Calculated properties

At the HSE06 level, trigonal As2 Cl9 Cs3 in P3̄m1, trigonal shows a calculated largest energy gap near the Fermi level of 3.422 eV and a calculated energy gap between occupied and unoccupied states of 3.422 eV.

According to PBEsol, tetragonal Cr1 Ge3 Ti4(101) in I4/mcm, tetragonal (11.0 Å film) (remark: doubtful) has a work function Φ of 4.0 eV.

At the HISS level, Ag3Hg2In3Te4Se4 in P2 shows a hole eff. mass (directional harmonic avg.) of 0.213 m₀ and an E_mix (ref. Ag₃Hg₂In₃Te₈ and Ag₃Hg₂In₃Se₈, both P4̄) of 13.17 meV atom⁻¹.

At the r2SCAN level, Si substituting for Ge in La3GeSe2 in C2/m (1 in 5) shows an electronic density of states near the Fermi level (within about 0.4 eV) of 0.351 states/eV per atom.

At the EAM (force field) level, tetragonal Pd1 Pt1 Zr6 in I4/mmm, tetragonal shows a min. optical phonon freq. at Γ (imag. as negative) of 64.79 1/cm.

According to PBEsol, a 2D sheet of I1 N1 U1 has a highest spin magnetic moment among all atomic sites of 1.517 Bohr magnetons.

At the HSE06 level, orthorhombic Cd2 Hg1 S4 Zn1 in Amm2, orthorhombic (remark: doubtful: it includes the strain energy of another functional's geometry) shows an E_mix (ref. HgZn₃S₄ and HgCd₃S₄, both Amm2) of 12.11 meV atom⁻¹.

According to r2SCAN+rVV10, the S_Te⁰ defect in monoclinic Pt2 S2 Se1 Te1 in P2/m, monoclinic (24-atom cell) has a mean radial shift ⟨Δr⟩ of the defect's first neighbours (negative if inward) of -0.077 Å and a maximum host-atom displacement Δr_max of 0.198 Å.

According to PET-OMat-S (machine-learned potential), triclinic Ga2 S2 Te2 Zn1 in P1, triclinic has an atomic volume of 27 Å3/atom.

At the LDA level, the (11-20) surface of BaSrZnAl in R3m (8.9 Å film) (remark: doubtful: it includes the strain energy of another functional's geometry) shows a specific surface energy of 0.6 J/m^2.

According to r2SCAN, tetragonal Hf2 In1 Mg1 in P4/mmm, tetragonal has an atomic volume of 21 Å3/atom.

According to r2SCAN+SOC, trigonal Al3 Cu3 Ir2 in P3m1, trigonal has a calculated energy band gap of 0.0 eV.

At the MVS level, trigonal C1 Nb1 Ta1 in P3m1, trigonal shows an electronic density of states near the Fermi level (within about 0.4 eV) of 0.270 states/eV per atom.

As measured, AgAlSe2 (I-42d) has a band gap of 2.55 eV. According to TASK, chalcopyrite AgAlSe₂ in I4̄2d, tetragonal has a calculated energy band gap of 2.8 eV.

At the HSE06 level, Ba5Bi2OTe in P4/mmm shows a calculated largest energy gap near the Fermi level of 0.998 eV and a calculated energy gap between occupied and unoccupied states of 0.998 eV.

At the PBEsol level, tetragonal Ga1 Ni2 V1 in I4/mmm, tetragonal shows a lattice parameter a of 3.923 Å.

At the PBEsol level, the Se_S⁰ defect in a sheet of Ga1 In3 S1 Se3 (32-atom cell, from the pure elements) shows an E_form of 0.1 eV.

At the MACE-MPA-0 (machine-learned potential) level, tetragonal Cd1 Mg1 O4 Zn2 in I4̄m2, tetragonal (remark: without LO-TO splitting) shows a highest phonon wavenumber at q = 0 (without LO–TO splitting) of 475 1/cm.

At the PBEsol level, the Pt_Pd defect in tetragonal Ag1 Pd1 Sc1 in I4mm, tetragonal (1 in 9) shows a substitution energy E_sub of -0.4 eV.

At the PET-OMat-S (machine-learned potential) level, monoclinic Ag2 Al1 Ga1 Te4 in P2₁, monoclinic shows a G_VRH of 14.70 GPa, an aggregate Young's modulus Y (VRH) of 38.30 GPa, a maximum phonon frequency at Γ (simulation cell) of 317.6 1/cm, an E_mix (ref. AgGaTe₂ and AgAlTe₂, both P21/c) of -0.217 meV atom⁻¹, a Poisson's ratio ν_H in the Hill approximation of 0.303 and a polycrystalline longitudinal elastic wave velocity v_l of 3.075 km/s.

At the HISS level, trigonal Al2 Ni1 Pd3 Zr2(112̄0) in P3m1, trigonal (6.3 Å film) (remark: doubtful: it includes the strain energy of another functional's geometry) shows a specific surface energy of 2.0 J/m^2.

At the HSE06 level, Sn substituting for Ru (site 2 of 2) in 6H-BaRuO3 in P63/mmc (1 in 6) shows a substitution energy E_sub of -1.2 eV.

According to LDA, a neutral Se-on-Ta antisite (next to 6 Se) in TaWSe3Te in P3m1 (36-atom cell) (remark: doubtful: the cells may differ in a second way, such as a distortion that only some of them made, so their differences needn't come from the stated change) has an electronic density of states near the Fermi level (within about 0.4 eV) of 0.272 states/eV per atom.

At the PBEsol level, tetragonal Ag1 Au1 Ba1 Ge2(100) in I4̄m2, tetragonal (6.9 Å film) shows an electronic density of states near the Fermi level (within about 0.2 eV) of 0.626 states/eV per atom.